{"compound": "β-silver monoiodide", "space_group": "P6_3mc, hexagonal", "experiment": "a = 4.592, c = 7.51 Å (wurtzite)", "method": "revTPSS", "cell parameter a [angstrom]": 4.649, "lattice parameter c [angstrom]": 7.541}
{"compound": "Mn15Si26", "space_group": "I-42d", "experiment": "a = 5.525 Å (298 K)", "method": "PBEsol", "cell parameter a [angstrom]": 5.442, "lattice parameter c [angstrom]": 64.475}
{"compound": "CdCl2", "space_group": "R-3m", "method": "revPBE+D3", "highest phonon frequency as q → 0 including the nonanalytic term [1/cm]": 230}
{"compound": "galena (PbS)", "space_group": "Fm-3m", "experiment": "highest zone-centre phonon = 65.04 cm⁻¹ (300 K, zone-centre TO phonon)", "method": "LAK", "remark": "negative for an imaginary frequency, so the structure is unstable in this method; without LO-TO splitting", "top zone-centre optical mode [1/cm]": -60}